We ran r2SCAN+rVV10 on LaCN2Cl (space group P2_1/m) and found that its volume is 15.8 Å³/atom. In the lab, it shows a volume of 15.92 Å³/atom (diffraction).